DFT results

## wurtzite ZnS (P63mc)
r²SCAN results
formation energy from the elements: -1.0 eV/atom
measured: ZnS (F-43m): formation enthalpy = -206.1 kJ/mol

## Zn3Ta8 (C2/m)
r²SCAN results
formation energy from the elements: 0.0 eV/atom

## Pd2GaAlGe4Ir4Te6 (P21)
r2SCAN+rVV10 results
formation energy from the elements: -0.5 eV/atom

## SnPb7Cs8O12 (Pm)
HSE06 results
formation energy from the elements: -1.2 eV/atom

## Ga3Cu2AgO6 (C2/m)
HSE06 results
formation energy from the elements: -1.4 eV/atom

## Al2BeO4 (Imma)
r²SCAN results
formation energy from the elements: -3.2 eV/atom
measured: Al2BeO4 (Pnma): formation enthalpy = -2301 kJ/mol (298 K, Kubaschewski's thermochemical tables)

## InZn14CuS16 (I-42m)
r2SCANh results
formation energy from the elements: -1.0 eV/atom

## TiGeF6 (P1)
r²SCAN results
formation energy from the elements: -3.1 eV/atom

## r-BN (R3m)
r²SCAN results
formation energy from the elements: -1.4 eV/atom
measured: formation enthalpy = -247.6 kJ/mol (r-BN (rhombohedral), 298 K, derived from measured w-BN to r-BN transformation enthalpy, transformation enthalpy calorimetry)

## CdAg2GeS4 (Pna21)
HSE06 results
formation energy from the elements: -0.5 eV/atom

## BiSbF8 (P-1)
HSE06 results
formation energy from the elements: -2.4 eV/atom

## Sn2Ca8Te9 (R-3m)
r²SCAN results
formation energy from the elements: -1.6 eV/atom

## IrLi3H6 (Im-3m)
r²SCAN results
formation energy from the elements: -0.5 eV/atom

## Al3IrZr2 (R-3m)
r²SCAN results
formation energy from the elements: -0.8 eV/atom

## apatite-type Sr5As3O12Cl
r²SCAN results
formation energy from the elements: -2.6 eV/atom

## In4CdAg7 (C2/m)
r²SCAN results
formation energy from the elements: 0.0 eV/atom

## Sr2TeS (R-3m)
r2SCAN+rVV10 results
formation energy from the elements: -2.2 eV/atom

## PtZn2O4 (Imma)
r²SCAN results
formation energy from the elements: -1.2 eV/atom

## GeNb4Se8 (P63mc)
r2SCAN+rVV10 results
formation energy from the elements: -0.9 eV/atom

## GaCl3 (Cmce)
optB86b-vdW results
formation energy from the elements: -1.3 eV/atom
measured: GaCl3 (phase not stated): formation enthalpy = -125.4 kcal/mol (298 K)

## α-Cs2MoO4 (Pnma)
r²SCAN results
formation energy from the elements: -2.3 eV/atom
measured: formation enthalpy = -1514.6 kJ/mol

## AgLaSe (Pnma)
r²SCAN results
formation energy from the elements: -1.2 eV/atom

## Zr2RhTe6 (P-3m1)
r²SCAN results
formation energy from the elements: -0.8 eV/atom

## InBeMgAsTe2 (P63mc)
r2SCAN+rVV10 results
formation energy from the elements: -0.6 eV/atom